{"formula": "HfZrO4", "sg": "#65", "xc": "PBE0", "computed smallest direct gap [eV]": 6.026}
{"formula": "Ba3Al2MoO9", "sg": "#164", "case": "under 4 GPa pressure", "xc": "DFT-HSE06", "computed smallest direct gap [eV]": 3.215}
{"formula": "SrCa2Te3", "sg": "P-3m1", "xc": "DFT-HSE06", "computed smallest direct gap [eV]": 3.376}
{"formula": "MgTa2O6", "sg": "#136", "case": "-1.6% axial strain in the [110] direction", "xc": "DFT-HSE06", "computed smallest direct gap [eV]": 4.567, "E(ε) − E(0) [meV atom⁻¹]": 3.498, "σ (uniaxial, tension positive) [GPa]": -6.221, "measured": "MgTa2O6 (P42/mnm): optical gap = 4.28 eV (at an unstated temperature, from the absorption edge in transmission, on a single crystal)"}
{"formula": "BeCd3TeS3", "sg": "#160", "case": "in the BeHg3TeS3 lattice", "xc": "PBEsol+D3(BJ)", "computed smallest direct gap [eV]": 1.030}
{"formula": "Ga2Al2PAs3", "sg": "Fmm2", "case": "+1.5% biaxial strain in the (001) plane, other dimensions held", "xc": "DFT-HSE06", "computed smallest direct gap [eV]": 1.928}
{"formula": "P2Se", "sg": "P21/m", "case": "+0.75% biaxial strain in the (001) plane", "xc": "r2SCAN+D3(BJ)", "computed smallest direct gap [eV]": 0.550}
{"formula": "CdMg2S2Se", "sg": "#160", "xc": "DFT-PBEsol", "computed smallest direct gap [eV]": 1.540}